[MACE-MPA-0 (machine-learned potential)] tetragonal RbZn4As3 (rubidium zinc arsenide) (space group P4/mmm), neutral As vacancy defect (Vac(As)) (4-fold site), 32-atom cell, μi = μi(pure element): formation energy = 1.46 eV
[PBE] cubic intermetallic Cu3Pt(111) surface (space group Pm-3m), 6.5 Å thin film: surface energy = 1.38 J/m2
[PBEsol] wurtzite aluminum nitride(10-10) surface, 10.9 Å thin film (remark: doubtful: it includes the strain energy of another functional's geometry): surface energy = 2.27 J/m2
[SevenNet-0+D3(BJ) (machine-learned potential)] rhombohedral BiSbTe3 (space group R3m), 2D slab, 1 layer thick: cleavage energy = 0.43 J/m2
[r2SCAN+D3(BJ)] hexagonal CsVBr3 (cesium vanadium bromide) (space group P63/mmc), neutral Br vacancy defect (Va(Br)), 30-atom cell, μi = μi(pure element) (remark: not the ground state; doubtful: it includes the strain energy of another functional's geometry): formation energy = 3.94 eV
[HSE06@PBE] monoclinic ordered In0.5Ga0.5P (space group Cm): calculated band gap = 1.60 eV; vs experiment: In0.5Ga0.5P (alloy, F-43m): band gap = 1.9 eV (295 K)
[PBE] monoclinic ordered Sn0.5Ge0.5O2 (space group P21/c): shortest distance between two atoms = 1.887 Å
[PBEsol] FeCoB2 (space group Pmc21), (010) surface, 7.8 Å film: net magnetic moment = 0.39 μB/atom
[AM05] B31 rhodium germanide(100) surface, 11.3 Å thin film (remark: doubtful: it includes the strain energy of another functional's geometry): surface energy = 2.27 J/m2
[LDA] monoclinic intermetallic PdNi(001) surface (space group C2/m), 17.3 Å thin film: density of states within about 0.2 eV of the Fermi level = 1.620 states/eV per atom, spin polarisation near the Fermi level = -76.14 %, largest spin moment on one atom = 0.814 μB
[PBEsol] epsilon-Hf3N2(11-20) surface, 8.0 Å thin film: work function = 3.24 eV
[PBEsol] tetragonal ordered GeZr0.5Ti0.5O4 (space group I-4): highest zone-centre vibration of the computed cell = 771.0 cm⁻¹
[r2SCAN+SOC] delta-molybdenum mononitride (space group P63mc), substitutional Sb impurity at the Mo site (Sb(Mo)) (site 2 of 2), sublattice concentration 1/16: density of states within about 0.4 eV of the Fermi level = 0.456 states/eV per atom
[PBE] monoclinic W3S4Se2 (space group Cm): mean electron effective mass = 0.64 m_e
[SCAN] hexagonal intermetallic MoSn2(0001) surface (space group P6222), 12.3 Å thin film (remark: doubtful: it includes the strain energy of another functional's geometry): surface energy = 1.15 J/m2
[PBEsol] Fe (space group Fm-3m), (111) surface, 9.8 Å film (remark: doubtful): mean distance to the nearest neighbour = 2.351 Å, distance between the film's outermost nuclei = 7.732 Å, shortest distance between two atoms = 2.336 Å
[rev-vdW-DF2] monoclinic ordered MoS1.5Se0.5 (space group Cm): calculated smallest direct gap = 1.451 eV
[PBE] intermetallic Fe3Pt, (111) slab, approx. thickness 9 Å, Os instead of the outermost Fe: work function = 5.46 eV
[LDA] trigonal W2SnS6 (tungsten tin sulfide) (space group P3m1): density of states within about 0.4 eV of the Fermi level = 0.111 states/eV per atom
[WC] rhombohedral nickel(II) oxide (space group R-3m), substitutional F impurity at the O site (F(O)), sublattice concentration 1/14 (remark: doubtful): net spin moment of the cell = 0.000 μB, largest spin moment on one atom = 1.288 μB
[MACE-MPA-0 (machine-learned potential)] monoclinic InAl2NP2 (space group Pm): formation energy = -0.47 eV/atom
[revPBE] In2GeSiO7 (space group Cm), neutral In vacancy, 33-atom cell, from the pure elements (remark: doubtful: it includes the strain energy of another functional's geometry): formation energy = 8.72 eV
[r2SCAN] cubic ordered GaSb0.25As0.75 (space group P-43m), substitutional S impurity at the As site (S(As)), with 16.7% sulfur: calculated gap between filled and empty levels = 0.000 eV
[PBE0@PBE] β-ruthenium tetraphosphide(001) surface, 11.7 Å thin film (remark: doubtful: the step to a band edge, which was taken from another method's bands, may not hold here): ionization energy = 5.75 eV